Computed values

MgCd₃S₂Te₂ (No. 38) | HLE16 | theoretical E_gap 1.9 eV
AsSCl (No. 156), constrained to the SbSCl lattice | r²SCAN+D3(BJ) | theoretical E_gap 1.3 eV
CsK₂Br₃ (No. 71) | evGW@r²SCAN | theoretical E_gap 7.8 eV
LiTiZnGa (Pmmm), on the lattice of MgTiZnGa | vdW-DF-cx | theoretical E_gap 0.0 eV
BiAsSe₃ (No. 160) | r²SCAN+D3(BJ) | theoretical E_gap 0.6 eV
BaSi2 (P6/mmm), +1% uniaxial strain along [11-20] | DFT-PBEsol | theoretical E_gap 0.0 eV [measured: unstrained BaSi2 (phase not stated): band gap = 1.3 eV (indirect, approximate)]
Ir₂CuPt (No. 225) | DFT-HSE06 | theoretical E_gap 0.0 eV
Ag₂Si (No. 166), constrained to the Li₂Si lattice | WC | theoretical E_gap 0.0 eV
HgGa₄Bi₄Te (No. 160), constrained to the HgGa₄Sb₄Te lattice | HISS | theoretical E_gap 0.0 eV
Mg₃HfTi₂N₆ (No. 12) | r²SCAN+D3(BJ)-ATM | theoretical E_gap 0.9 eV
Ga₂AlN₃ (No. 119), uniaxially strained by +1.6% along [110], zero transverse strain | LC-ωPBE | theoretical E_gap 9.1 eV [measured: Ga2AlN3 (alloy, P63mc): band gap = 4.09 eV (film, photoluminescence peak)]
BaZrN₂ (No. 129), P = 8 GPa | DD-PBE0 | theoretical E_gap 1.9 eV [measured: BaZrN2 (P4/nmm) at ambient pressure: band gap = 1.97 eV (polycrystal, optical absorption edge)]
Y₂TaVO₈ (No. 119) | GLLB-SC | theoretical E_gap 5.4 eV
Pt₂Rh (No. 164) | DFT-HSE06 | theoretical E_gap 0.0 eV
Li2TlAsCl6 (R-3) | DFT-HSE06 | theoretical E_gap 3.8 eV
CaAgBiO₄ (No. 82) | DFT-PBEsol | theoretical E_gap 0.4 eV
AlBAs₂ (No. 115), (001) biaxial strain, ε = -1% | mBJ+SOC | theoretical E_gap 1.1 eV
Zr₂RuIn (No. 123), P = 16 GPa | PBEsol+DMFT | theoretical E_gap 0.0 eV
AgMnO2 (C2/m) | HISS (remark: not the ground state) | theoretical E_gap 2.8 eV [measured: band gap = 1.43 eV (powder, indirect optical transition)]
Mg2Co3Ga (R-3m), -2% biaxial strain in the (0001) plane | DFT-HSE06 | theoretical E_gap 0.0 eV
Li4AuNI2 (Immm) | DFT-HSE06 | theoretical E_gap 2.1 eV
C40 MoSi₂, [11̄00], [0001] shear strain component = +5.4% | MN12-L (remark: doubtful: the gap is so narrow that the bands may be crossed or inverted) | theoretical E_gap 0.1 eV
Pb₂CuO₂F₂ (No. 139) | PBEsol+DMFT | theoretical E_gap 1.2 eV
Ti₃S₃Se₂Te (No. 146), P = 2 GPa | HSE06+D3(BJ) | theoretical E_gap 0.0 eV
hcp Al, uniaxial strain ε = -1.6% along [0001] | vdW-DF3-opt1 | theoretical E_gap 0.0 eV [measured: unstrained Al (phase not stated): band gap = 0 eV (a metal, no gap)]
BaO (No. 194) | LDA (VWN) | theoretical E_gap 2.0 eV [measured: BaO (cubic, Fm-3m): band gap = 3.8 eV (300 K)]
HfZrS₂Se₂ (No. 12) | DFT-HSE06 | theoretical E_gap 1.1 eV
InGaTe2 (P3m1), -2.4% biaxial strain in the (0001) plane | DFT (LDA) | theoretical E_gap 0.4 eV
HfMoSn (No. 107) | DFT-PBEsol | theoretical E_gap 0.0 eV
Cu₆In₂N (No. 225), constrained to the Ni₆In₂N lattice | HISS | theoretical E_gap 0.0 eV
SrMgAgSn₂ (No. 119) | PBEsol+D3(BJ) | theoretical E_gap 0.0 eV
Ta₃Nb₃Ir₂ (No. 25) | LAK | theoretical E_gap 0.0 eV